Computed values

Ga$_{3}$AlP$_{3}$N (Pmm2, no. 25); GFN1-xTB (tight binding); V/N 20 Å³ per atom
3R-AgGaO$_{2}$; vdW-DF-C09; V/N 12 Å³ per atom; vs expt.: AgGaO2 (Pna21): volume 13.59 Å³/atom (293 K, diffraction)
SrAl$_{2}$S$_{4}$ (I422, no. 97); r2SCAN meta-GGA; V/N 24 Å³ per atom
BaMg$_{2}$Cu$_{2}$ (I4/mmm, no. 139); r²SCAN+SOC; V/N 24 Å³ per atom
ordered Ti$_{0.5}$Zr$_{0.5}$ (I4/mmm, no. 139); r2SCAN meta-GGA; V/N 20 Å³ per atom
Al$_{6}$P$_{2}$As$_{3}$Sb (P3m1, no. 156); optB86b-vdW; V/N 23 Å³ per atom
tetragonal PtNiRh4La2B2 (I4/mmm); r²SCAN-L; V/N 16 Å³ per atom
Ta$_{3}$GaC$_{2}$ (P6$_{3}$/mmc, no. 194); SOGGA11; V/N 14 Å³ per atom
YTiZr (P3m1, no. 156); DFT-LDA; V/N 22 Å³ per atom
Ba$_{2}$PtGa (R3m, no. 160); DFT (PBEsol); V/N 37 Å³ per atom
YZn$_{3}$Ru$_{2}$ (Cmmm, no. 65); PET-OMat-S (machine-learned potential); V/N 17 Å³ per atom
GeSi$_{5}$C$_{5}$Sn (P3m1, no. 156); GFN1-xTB (tight binding); V/N 13 Å³ per atom